Simulation summary

Crystal & Symmetry & Theory & Bulk modulus B [GPa] & measured \\
\hline
monoclinic Cu$_{2}$CdGeS$_{4}$ & Pc & r2SCAN+rVV10 & 79 & - \\
triclinic CsSnTeSe$_{2}$ & P-1 & r2SCAN+rVV10 & 18 & - \\
monoclinic Cs$_{3}$Au & C2/m & r²SCAN & 3 & - \\
monoclinic BiSb$_{3}$S$_{6}$ & P2$_{1}$/m & r2SCAN+rVV10 & 34 & - \\
Ag8Mg15Al8GeTe32 & I-4 & r²SCAN & 41 & - \\
Mg2In2Te5 & C2 & r2SCAN+rVV10 & 27 & - \\
tetragonal Fe$_{5}$Ni$_{7}$ & P4/mmm & r2SCAN+rVV10 & 209 & - \\
rhombohedral Ru$_{4}$Ir$_{3}$ & R-3m & r²SCAN & 356 & - \\
trigonal Sc$_{3}$MgPt$_{2}$ & P-3m1 & r²SCAN & 105 & - \\
G-phase Mg$_{6}$Ni$_{16}$Si$_{7}$ & - & r2SCAN+rVV10 & 170 & - \\
monoclinic MnGe$_{2}$Se$_{4}$ & C2/m & r2SCAN+rVV10 & 25 & - \\
hexagonal Zr$_{5}$Sb$_{3}$Se & P6$_{3}$/mcm & PBEsol & 122 & - \\
orthorhombic Ba$_{6}$Cd$_{2}$In & Fmmm & r²SCAN & 15 & - \\
Pa5Sc3 & P4/mmm & r²SCAN & 73 & - \\
orthorhombic NaCaMnO$_{4}$ & Pnma & r2SCAN+U & 69 & - \\
orthorhombic Na$_{2}$BeSiO$_{4}$ & Pca2$_{1}$ & r²SCAN & 97 & - \\
orthorhombic Ir$_{4}$Cu$_{2}$B$_{3}$ & Amm2 & r²SCAN & 267 & - \\
1T-NbTe2 & P-3m1 & r2SCAN+D4 & 30 & - \\
orthorhombic Y$_{4}$TeS$_{2}$ & Cmcm & r²SCAN & 78 & - \\
rhombohedral Rb$_{4}$BaI$_{6}$ & R-3c & r2SCAN+rVV10 & 12 & - \\
orthorhombic Ca$_{2}$Ga$_{2}$O$_{5}$ & Ima2 & r²SCAN & 145 & - \\
Mg4Mo2O9 & C2/c & r²SCAN & 158 & - \\
W2Al & P42/mnm & r²SCAN & 251 & - \\
tetragonal Zr$_{2}$Co & I4/mcm & r²SCAN & 108 & bulk modulus 100 GPa (tetragonal CuAl2-type, 303 K, high-pressure synchrotron XRD) \\
Sr3Ga2O6 & P1 & r²SCAN & 85 & - \\
Sr2Cu5Al5 & Cmmm & r²SCAN & 84 & - \\
monoclinic NaO$_8$S$_2$Sc & C2/m, monoclinic & r2SCAN+rVV10 & 42 & - \\
rhombohedral ErOF & - & r²SCAN & 157 & - \\
double perovskite Sr$_{2}$NdBiO$_{6}$ & - & r2SCAN+rVV10 & 126 & - \\
PuAg2 & P6/mmm & r²SCAN & 76 & - \\
tetragonal Th$_{2}$MgGa$_{2}$ & P4/mbm & r²SCAN & 76 & - \\
rhombohedral TaNi & R-3m & r²SCAN & 230 & - \\